Calculated properties

Formula  Symmetry  Case  Functional  Mean atomic volume [A^3/atom]  measured
TiNi2  Fd-3m  -  OFR2  12.1  -
tilasite (CaMgAsO4F)  -  at p = 12 GPa  HSE  11.0  CaMgAsO4F (C2/c) at ambient pressure: volume = 12.11 Å³/atom (diffraction)
HfZr3Ga4Sb4  I4mm  -  r2SCAN+rVV10  21.4  -
HgZn3SeTe3  Amm2  -  HSE  29.0  -